First-principles data

Al1 Bi2 Fe1 O6 (R3̄), under biaxial strain of +2% in the (0001) plane by DFT-r2SCAN → maximum atom-resolved spin moment 4.113 μB
thortveitite-type Mn₂V₂O₇ by DFT-r2SCAN → maximum atom-resolved spin moment 4.440 μB [observed: Mn2V2O7 (alpha, triclinic, P-1): ordered moment 5.19 μB (single crystal, for Mn, 4 K, single-crystal neutron diffraction refinement)]
Cu1 H1 I2 V1 (P2/m) by DFT-r2SCAN (remark: doubtful: differences from other cells or methods may come from unequal k-meshes, smearings or other settings) → maximum atom-resolved spin moment 1.891 μB
NaMgMnF6 (C2/c) by DFT-r2SCAN → maximum atom-resolved spin moment 3.740 μB
Cl3 Cs1 Mn1 (R3̄m), uniaxially strained by -3% along [11̄00] by DFT-PBE (remark: not the ground state) → maximum atom-resolved spin moment 4.821 μB
Co1 Mg1 O6 Ti2 (R3), at the lattice parameters of MgMnTi₂O₆ by DFT-PBE (remark: doubtful) → maximum atom-resolved spin moment 2.547 μB
Co2 Fe3 O5 (R3̄m), uniaxially strained by -1% along [0001] by DFT-PBEsol → maximum atom-resolved spin moment 3.485 μB
Ba1 Mg2 O8 V2 (R3̄) by PBE+U → maximum atom-resolved spin moment 0.000 μB
Ca1 O6 Sr2 V2 (Imm2) by PBE+U → maximum atom-resolved spin moment 1.850 μB
Re1 Te4 Ti1 (P6̄m2) by rev-vdW-DF2 (remark: doubtful) → maximum atom-resolved spin moment 0.130 μB
LiCaTiH6 (F-43m) by DFT (LDA) → maximum atom-resolved spin moment 0.671 μB
O4 Ta1 Ti1 (P4̄2₁m) by DFT-PBE → maximum atom-resolved spin moment 0.620 μB
K2NiF4-type K₂MnF₄, ε_biax = +1% in the (001) plane, all other strains zero by DFT-PBEsol → maximum atom-resolved spin moment 4.070 μB, strain-induced change in total energy 1.001 meV atom⁻¹, avg. in-plane stress (+ = tension) 0.970 GPa [observed: unstrained K2MnF4 (K2NiF4 type, I4/mmm): ordered moment 4.54 μB (single crystal, for Mn, 4.2 K, neutron scattering)]
C1 Hg1 Ru3 (Pm3̄m), uniaxially strained by -2% along [110] by rev-vdW-DF2 (remark: doubtful) → maximum atom-resolved spin moment 0.000 μB, strain-induced change in total energy 4.700 meV atom⁻¹, tension-positive uniaxial stress -5.570 GPa
ordered Ta₀.₅Nb₀.₅Co₂ (F4̄3m), magnetic ordering: ferromagnetic by rSCAN (remark: doubtful) → maximum atom-resolved spin moment 1.392 μB
Mn2ZrTiO6 (R3), +3.6% biaxial strain in the (0001) plane by DFT-PBEsol (remark: not the ground state) → maximum atom-resolved spin moment 4.029 μB, avg. in-plane stress (+ = tension) 10.23 GPa
LuFe2O4 (C2/m), +1% biaxial strain in the (001) plane by DFT-PBE → maximum atom-resolved spin moment 3.596 μB, strain-induced change in total energy 1.373 meV atom⁻¹, avg. in-plane stress (+ = tension) 2.065 GPa
Co1 Cs1 F6 Mn1 (Imma) by PBE+U → maximum atom-resolved spin moment 3.890 μB
Ba1 Cr1 Nb1 O6 Pb1 (F4̄3m) by DFT-PBEsol → maximum atom-resolved spin moment 2.530 μB
Mn5B3O9F (Cm) by PBE+U → maximum atom-resolved spin moment 4.660 μB
brucite-type H₂MnO₂ by PBE+D2 (remark: not the ground state) → maximum atom-resolved spin moment 4.204 μB [observed: ordered moment 4.9 μB (trigonal, for Mn, 4.2 K)]
Al1 Fe1 La2 O6 (R3̄), under biaxial strain of +1.5% in the (0001) plane by DFT-PBE (remark: not the ground state) → maximum atom-resolved spin moment 3.794 μB, strain-induced change in total energy 5.774 meV atom⁻¹, avg. in-plane stress (+ = tension) 5.137 GPa
dwornikite (H₂NiSO₅), uniaxially strained by -1% along [001] by DFT-PBE → maximum atom-resolved spin moment 1.636 μB, strain-induced change in total energy 0.370 meV atom⁻¹, tension-positive uniaxial stress -0.923 GPa
Eu1 Ge2 Zn2 (P4/nmm), [110], [001] shear strain component = +1.5% by DFT-PBE → maximum atom-resolved spin moment 6.556 μB, strain-induced change in total energy 0.468 meV atom⁻¹, shearing stress (τ) 0.502 GPa